Crystal & Symmetry & System & Method & Remark & Result & expt. \\
\hline
GeSb$_2$Se$_2$Te$_2$ & No. 160 & atomically thin sheet, 1-layer & rev-vdW-DF2 & doubtful & EA 4.12 eV & - \\
K$_2$O$_6$BrCl & No. 160 & neutral Cl vacancy defect, 70 atoms per supercell & DFT-PBEsol & - & total spin moment m$_s$ of the cell 1 Bohr magnetons; maximum local spin moment 0.269 Bohr magnetons & - \\
GST124 & - & neutral Sb-on-Te antisite defect (next to 3 Ge and 3 Sb) in a sheet, 28-site supercell, all Δμ = 0 relative to the elemental phases & DFT (LDA) & doubtful: it includes the strain energy of another functional's geometry & E$_f$ 0.53 eV & - \\
indium monotelluride & No. 194 & - & PBE+D3(BJ) & - & average volume per atom 35.0 Å3/atom & InTe (Fm-3m): volume = 29.22 Å³/atom (diffraction) \\